First-principles data

Formula	Symmetry	System	Theory	Remark	Result	experimental value
lambda-MnO2	-	FM spin arrangement	mBJ	-	largest spin moment on one atom 2.695 μB	MnO2 (rutile, P42/mnm): ordered moment = 2.34 μB (for Mn, neutron scattering)
orthorhombic Sr2ZrPbO6	Amm2	-	DFT-PBE	-	mean electron effective mass 0.26 electron masses	-
Hf2Ag	I4/mmm	-	DFT-PBE	doubtful: it includes the strain energy of another functional's geometry	formation energy -0.1 eV per atom	-
Hf2ZrNbS8	P-4m2	-	DFT (LDA)	doubtful	density of states within about 0.4 eV of the Fermi level 0.319 states/eV per atom	-